Simulation summary

According to PET-OMAD-S (machine-learned potential), Ca2Sn3O8 (space group C2/m) (+2% uniaxial strain along [010]) has an energy relative to the unstrained structure of 2.730 meV/atom and a uniaxial normal stress (compression negative) of 3.061 GPa.
According to DFT-PBEsol, CaSnSe2 (space group R-3m) (remark: doubtful) has an average electronic part of the relative permittivity of 10.02 and a mean long-wavelength refractive index of 3.166.
According to DFT (LDA), RuB2-type osmium diboride (1.5 GPa) has a cell volume per atom of 9.0 Å^3/atom. In the lab, OsB2 (Pmmn) at ambient pressure shows a volume of 9.18 Å³/atom (diffraction).
At the BEEF-vdW level, BaCaPd2Al4 (space group Amm2, no. 38) shows a cell volume per atom of 22.9 Å^3/atom.
According to PET-MAD-S 1.6+D3(BJ) (machine-learned potential), InGa2P3 (space group P3m1) (+1.6% biaxial strain in the (0001) plane) has an energy relative to the unstrained structure of 5.563 meV/atom and a half-trace of the in-plane stress tensor (compression negative) of 2.507 GPa.
According to DFT-PBEsol, Cs4TlI4Cl (space group I4, no. 79) (-0.8% strain applied along the [100] axis) has a lowest zone-centre optic mode frequency (negative when imaginary) of 22.40 cm⁻¹.
At the DFT-r2SCAN level, Na2PbGeTeSe3 (space group Cm, no. 8) shows a directionally averaged hole effective mass (harmonic mean) of 0.728 m_e, a largest normal-mode wavenumber at the simulation cell's Brillouin-zone center of 273.8 cm⁻¹ and a ΔE_mix vs. Cm Na2PbGeSe4 and Cm Na2PbGeTe4 of -0.184 meV/atom.
At the DFT-PBEsol level, GaBP2 (space group P3m1) shows a cell volume per atom of 15.6 Å^3/atom.
At the PET-OMat-S (machine-learned potential) level, AgRhCu3 (space group P2/m, no. 10) shows a shear sound speed (polycrystalline) of 2.241 km s⁻¹ and a θD^el of 313.8 K.
At the r2SCAN+D3(BJ) level, TiSnS3Te (space group P3m1, no. 156) shows a lattice constant a of 3.623 Å, a unit cell dimension c of 12.22 Å, a density ρ of 4.669 g/cc and a mean nearest-neighbour (NN) spacing of 2.571 Å.
At the DFT-PBEsol level, MgYSn2 (space group I4/mmm) shows a θD^el of 274.2 K.
According to HSE06+D3(BJ), YHgNS (space group R-3m) has a ΔEf of -0.65 eV atom⁻¹.
According to PET-OMat-S (machine-learned potential), Pt2Te2SeS (space group Pm, no. 6) (remark: without LO-TO splitting) has a highest-frequency Γ mode without LO–TO splitting of 252 cm⁻¹.
At the DFT-r2SCAN level, Gd3InO (space group P-4m2, no. 115) shows a ΔEf of -1.53 eV atom⁻¹.
At the DFT-PBEsol level, Sr2Ga2Al2TeS7 (space group Cm, no. 8) (uniaxially strained by +2.4% along [100], zero transverse strain) shows a lowest zone-centre optic mode frequency (negative when imaginary) of 47.26 cm⁻¹, an average electronic part of the relative permittivity of 5.401 and a mean long-wavelength refractive index of 2.324.
At the PET-OMat-S (machine-learned potential) level, Cr4IrRh3 (space group I4/mmm) shows a θD^el of 474.5 K.